DFT results

MgPo (space group F-43m) was studied in r2SCAN, where its volume equals 36.9 Å³ per atom.
WMoS4 (space group P-6m2) (+3% biaxial strain in the (0001) plane) was studied in vdW-DF-cx, where its volume equals 18.5 Å³ per atom.
Within HSE06, Ga2Al3As3Sb2 (space group Imm2) is found to have a volume of 25.4 Å³ per atom.
Bi2K2PbSn (space group P3m1) was studied in LAK, where its volume equals 41.9 Å³ per atom.
Cs3KH4O4 (space group P1) was studied in r2SCAN, where its volume equals 17.6 Å³ per atom.
Within AM05, CsHg2InSe4 (space group I222) is found to have a volume of 35.4 Å³ per atom.
Within BLYP, HRb (space group R3m) is found to have a volume of 28.9 Å³ per atom. Experimentally, HRb (Fm-3m) has a volume of 27.50 Å³/atom (diffraction).
Within WC, Ge4O3S5 (space group P1) is found to have a volume of 20.5 Å³ per atom.